DFT results

* Ag4SiGeTe6 [Cm]: PBEsol volume 30 Å³/atom
* intermetallic TaRu2Cu [I-4m2]: r2SCAN volume 14 Å³/atom
* TiWAl [Fmm2]: r2SCAN volume 16 Å³/atom
* A15 AuTa3: HSE06 volume 18 Å³/atom; vs experiment: volume = 17.78 Å³/atom (diffraction)
* Ba2TeBr2 [R-3m]: MACE-MPA-0+D3(BJ) (machine-learned potential) volume 42 Å³/atom
* SC16 GaAs, uniaxial strain ∥ [001]: +3%: PBEsol volume 21 Å³/atom; vs experiment: unstrained GaAs (F-43m): volume = 22.59 Å³/atom (diffraction)
* intermetallic Y2AgGa [Amm2]: PBEsol volume 23 Å³/atom
* rhombohedral In2ZnS4, (0001) in-plane biaxial strain of +0.5%: PET-OMAD-S+D3(BJ) (machine-learned potential) volume 22 Å³/atom; vs experiment: unstrained In2ZnS4 (R3m): volume = 22.65 Å³/atom (diffraction)